At the DD-RSH-CAM level, Sr3W2O9 [R-3m, no. 166] (lattice fixed to that of Ba3W2O9) shows a calculated direct gap Eg,dir of 5.228 eV. According to BEEF-vdW, BaInGe [P3m1] has an enthalpy of formation of -0.48 eV/atom. At the r²SCAN level, Sb4Al3PAs6 [R3m, no. 160] shows a density of states N(E) averaged over approximately EF ± 0.4 eV of 0.115 states/eV per atom. According to DFT-LDA, TiIrRhSn [I-4m2] (remark: without LO-TO splitting) has a highest Γ-point phonon frequency of 262 1/cm. According to DFT-LDA, Ca2CdAsSb [Cmc21, no. 36] (remark: doubtful) has a me* of 0.14 m0. According to HSE, TiRuCoGa [F-43m, no. 216] (pressure: 2 GPa) (remark: doubtful) has a calculated bandgap of 0.46 eV. At the optB88-vdW level, Zr3C2 [R3m] (remark: doubtful: it includes the strain energy of another functional's geometry) shows an enthalpy of formation of -0.83 eV/atom. According to GW (G0W0@HSE06), GaAl4As4Bi [I-4m2, no. 119] has a calculated direct gap Eg,dir of 1.531 eV. At the LMBJ level, Mg4SSe2Te [C2/m, no. 12] (remark: doubtful) shows a hole effective mass (harmonic mean over directions) of 0.537 m0. At the r2SCAN+D3(BJ)-ATM level, strontium orthosilicate [Fddd, no. 70] shows a static dielectric constant of 8.1. According to DFT-LDA, TaRuRhGa [F-43m] (remark: without LO-TO splitting) has a highest Γ-point phonon frequency of 192 1/cm. According to PET-MAD-S 1.6+D3(BJ) (machine-learned potential), Sc2AlN3 [I4/mmm, no. 139] (remark: without LO-TO splitting) has a highest Γ-point phonon frequency of 742 1/cm. According to PET-MAD-S 1.6 (machine-learned potential), TiV3 [Fm-3m, no. 225] has an enthalpy of formation of 0.07 eV/atom. At the GGA-PBEsol level, O3-sodium cobalt oxide [R-3m, no. 166] (remark: doubtful: two programs disagree under PBEsol) shows a phonon thermal conductivity along the c-axis at 300 K of 12.65 W/(m·K). In the lab, it shows a thermal conductivity of 37 W/(m K) (in the basal plane, 300 K). According to GGA-PBEsol, ZnGa2SeSTe2 [P1, no. 1] (-2% (100) biaxial strain) has a lowest zone-center optical phonon frequency (negative if imaginary) of 65.76 1/cm. According to GGA-PBEsol, TiPt6Pd [P4/mmm] (-2% biaxial strain in the (001) plane) (remark: without LO-TO splitting) has a highest Γ-point phonon frequency of 220 1/cm. At the rVV10 level, CuAgS2C2O6F6 [R3, no. 146] shows a highest phonon frequency at q = 0 for the cell used in the calculation of 1110 1/cm. At the GGA-PBEsol level, Sc2AuCu [Fm-3m, no. 225] shows an atomic volume of 17.8 Å3/atom. At the r²SCAN level, La6Al2O [Fm-3m] shows an atomic volume of 28.7 Å3/atom. According to r²SCAN, HfCuZn2 [F-43m] has an atomic volume of 14.9 Å3/atom. According to GGA-PBEsol, famatinite Cu3SbS4 (+2.4% (100) biaxial strain) has a density of states N(E) averaged over approximately EF ± 0.2 eV of 0.290 states/eV per atom, an E_strain of 5.462 meV atom⁻¹ and a direction-averaged in-plane stress σip (positive for tension) of 1.891 GPa. According to r²SCAN, TaNb4Mo [Cmmm, no. 65] (uniaxial [100] strain of -1%) (remark: without LO-TO splitting) has a highest Γ-point phonon frequency of 235 1/cm. According to SevenNet-l3i5 (machine-learned potential), Mn6N [P-31m, no. 162] has a B0 of 112 GPa. According to HSE, lanthanum nitride [I-43m, no. 217] (remark: doubtful: it includes the strain energy of another functional's geometry) has an enthalpy of formation of -1.16 eV/atom. In the lab, LaN (Fm-3m) shows a formation enthalpy of -72 kcal/mol (298 K).